First-principles data

Q: What does PBEsol give for monoclinic NiHf3Si4 (space group Pm, no. 6) (at the lattice parameters of Ti3NiSi4)?
A: The average DOS within approximately ±0.2 eV of the Fermi level is 0.402 states/eV per atom.

Q: What does PBEsol give for hexagonal AlYSc2O6 (space group P-6m2, no. 187)?
A: The theoretical density is 4.116 g/cm³, the ⟨d_NN⟩ is 2.015 angstrom, the unit cell dimension a is 3.460 angstrom, the unit cell dimension c is 11.74 angstrom and the mean distance d_avg of the 5 nearest atoms from the Y site is 2.103 angstrom.

Q: What does PBE give for Sr2OF2 (space group Cmmm)?
A: The volume is 17.9 Å³/atom.

Task: estimate the PET-OMat-S+D3(BJ) (machine-learned potential) result for vacancy-ordered double perovskite Rb2HfCl6 (space group Fm-3m).
Answer: shear modulus (VRH average) 6.18 GPa, E_VRH 16.09 GPa, C11 19.15 GPa, C12 10.72 GPa, C44 7.99 GPa and polycrystalline Poisson's ratio ν (Hill average) 0.302

Task: estimate the WC result for monoclinic NbTiO4 (space group P2_1/c, no. 14).
Answer: net magnetization 0.08 μ_B/atom

Q: What does LAK give for cubic Bi4Ga3Al (space group P-43m, no. 215)?
A: The average DOS within approximately ±0.2 eV of the Fermi level is 0.041 states/eV per atom.

Q: What does GLLB-SC give for cubic BaTiO3 (space group Pm-3m) (-1% biaxial strain in the (111) plane)?
A: The computed bandgap is 3.66 eV.
As measured, unstrained BaTiO3 (Pm-3m) has a band gap of 3.41 eV (thermal gap from high-temperature equilibrium conductivity (above 600 C), conductivity minimum vs PO2).

Q: What does LDA give for a sheet of SnSiSSe3 (+2.4% biaxial strain in its plane) (remark: doubtful)?
A: The WF is 6.04 eV.

Task: estimate the SCAN result for cubic InS (space group Fm-3m, no. 225).
Answer: volume 22.2 Å³/atom
Experimentally, InS (Pnnm) has a volume of 23.29 Å³/atom (diffraction).

Q: What does PBE give for hexagonal TaP (space group P-6m2, no. 187) (-1.2% isotropic strain within the (0001) plane)?
A: The out-of-plane strain normal to (0001) is 0.893 %.

Task: estimate the rev-vdW-DF2 result for rhombohedral GeMo2SnTe6 (space group R3, no. 146) (-0.5% isotropic strain within the (0001) plane).
Answer: average DOS within approximately ±0.2 eV of the Fermi level 0.474 states/eV per atom, spin polarization near E_F 72.98 %, max. atomic spin moment m_s 1.872 μ_B, total energy per atom referenced to zero strain 0.393 meV per atom and average in-plane stress (tensile positive) -0.362 GPa

Task: estimate the PBE result for hexagonal ZnAgLa (space group P-6m2, no. 187) (uniaxial [11-20] strain of +2%).
Answer: volume 24.0 Å³/atom